| Compound | Symmetry | System | experiment | Theory | Remark | Highest Γ-point phonon frequency [cm⁻¹] |
|---|---|---|---|---|---|---|
| CsRb₂Au₃Bi₂ | R3̄m | - | - | GGA-PBEsol | without LO-TO splitting | 160 |
| InGa3PSb3 | P3m1 | +1% uniaxial strain along [0001] | - | GAM | without LO-TO splitting | 310 |
| ordered Hf₀.₅Zr₀.₅TaGe | I4mm | +0.5% [110] uniaxial strain | - | GGA-PBEsol | without LO-TO splitting | 242 |
| LaIrPt | Imma | - | - | SevenNet-l3i5 (machine-learned potential) | without LO-TO splitting | 180 |
| NaTl₃Br₄ | Cmmm | +2% [010] uniaxial strain | - | r²SCAN | without LO-TO splitting | 116 |
| ordered Sc₀.₅Al₀.₅N | P4/mmm | -0.8% (001) biaxial strain | - | GGA-PBEsol | without LO-TO splitting | 624 |
| BSi₂As | I4̄2d | -0.5% (100) biaxial strain | - | r²SCAN | without LO-TO splitting | 761 |
| hexagonal chromium disilicide | - | +4.5% [112̄0] uniaxial strain | CrSi2 (P6222): highest zone-centre phonon 456 cm⁻¹ (the highest Raman-active mode, at 295 K, by Raman spectroscopy, on a single crystal) | HSE | without LO-TO splitting | 509 |